First-principles data

| Formula | Space group | Case | experimental value | Functional | Result |
|---|---|---|---|---|---|
| trigonal CuScS2 | P-3m1 | - | - | DD-r2SCANH with spin-orbit coupling | excess of the least direct gap over the band gap by DD-r2SCANH 0.32 eV |
| hexagonal RbBa11Th4Au24Zn8 | P6/mmm | - | - | DFT-r2SCAN | net moment 0.00 μB/atom |
| tetragonal CuGa4As3S2 | I-4m2 | - | - | DFT-r2SCAN | density 4.97 g/cm³; energy above competing phases 29 meV/atom; cohesive energy 3.49 eV/atom |
| trigonal In11Se16 | P3m1 | no spin | - | r2SCAN+rVV10 | energy of formation -0.62 eV/atom |
| triclinic ordered Sr8BiZr1.5Ti5.5O24 | P1 | - | - | r2SCANh | calculated band gap with spin-orbit coupling 2.42 eV; density 5.51 g/cm³; energy above competing phases 37 meV/atom |
| monoclinic ordered TiTe1.5S0.5 | C2/m | (10-1) face | - | r2SCAN+rVV10 | surface energy 0.17 J/m2 |
| cubic Cs3Ga7Si6Sb4 | F-43m | - | - | r2SCAN+rVV10 | volume 25.3 Å³/atom |
| trigonal HgTiTeO6 | P312 | - | - | DFT-r2SCAN | shear modulus 29 GPa; Young's modulus 82 GPa |
| tetragonal ZnGeP2 | P-4m2 | - | ZnGeP2 (I-42d): volume 20.05 Å³/atom (diffraction) | DFT-r2SCAN | volume 19.9 Å³/atom |
| Mg2WMoN4 | Pm | (10-1) surface | - | DFT-r2SCAN | surface energy 1.21 J/m2 |
| monoclinic Li7MgGa3Al4O15 | C2/m | - | - | DFT-r2SCAN | shear modulus 102 GPa; Young's modulus 249 GPa |
| tetragonal YB2C2 | P4/mbm | - | band gap 0 eV (a metal, no gap) | DFT-HSE06 | calculated band gap 0.00 eV |
| monoclinic CdGa2Se4 | Pc | - | CdGa2Se4 (I-4): band gap 2.43 eV (single crystal, photoelectric measurements) | DFT-HSE06 | calculated band gap 2.42 eV |
| orthorhombic Cs2NiAs2 | Cmcm | - | - | DFT-r2SCAN | bulk modulus 20 GPa |
| Zr5TiGeN2Te | Pmmn | - | - | DFT-PBEsol | bulk modulus 160 GPa |
| hexagonal HfTa2C3 | P6_3/mcm | - | - | DFT-r2SCAN | energy of formation -0.80 eV/atom |
| trigonal Pt2In3 | P-3m1 | - | - | DFT-r2SCAN | volume 20.1 Å³/atom |
| monoclinic LiBiZn7Sn3O16 | P2 | - | - | DFT-HSE06 | calculated least direct gap 2.50 eV |
| KB4CN3 | Pmm2 | (010) surface | - | DFT-r2SCAN | ionization energy 0.93 eV |
| tetragonal Pt2Zn | I4/mmm | - | - | DFT-r2SCAN | energy of formation -0.44 eV/atom |
| tetragonal Nd10SiO4(AsO4)9 | I-4 | - | - | DFT-r2SCAN | energy of formation -2.61 eV/atom |
| zinc-blende AgI | - | - | - | r2SCAN+rVV10 | net moment 0.00 μB/atom |
| orthorhombic Hf9AlSi4 | Fmmm | (001) face | - | DFT-r2SCAN | surface energy 1.86 J/m2 |
| orthorhombic BaLaRhPd | Pmmn | - | - | r2SCAN+rVV10 | net moment 0.00 μB/atom |